GaRhHf (P-62m)
functional: r²SCAN+SOC
formation energy: -0.88 eV per atom

K3NaAg2SbBi (Pm), Pm order with 52% unlike pairs
functional: r²SCAN
cell volume per atom: 33.1 Å³/atom

BeNa2F4 (I-42m)
functional: HSE06
calculated smallest valence-to-conduction band gap at the same k-point: 9.399 eV

MoCo2NiSi5 (Cm)
functional: PBEsol
formation energy: -0.47 eV per atom

InAl2B2Sb4As (Imm2)
functional: LAK
calculated band gap: 0.78 eV

Ba3PSb (Pmmn)
functional: PBEsol
median optical transition energy: 2.644 eV

cubic PbCsBr3 (Pm-3m)
functional: PBEsol
cell volume per atom: 40.4 Å³/atom
expt.: volume = 40.45 Å³/atom (diffraction)

Ta2LaGe2 (I4/mmm), +1.5% biaxial strain in the (100) plane
functional: PBEsol
density of states N(E) averaged over approximately EF ± 0.2 eV: 0.342 states/eV per atom
strain energy per atom: 3.534 meV/atom
average of the two in-plane principal stresses (tension taken as positive): 1.796 GPa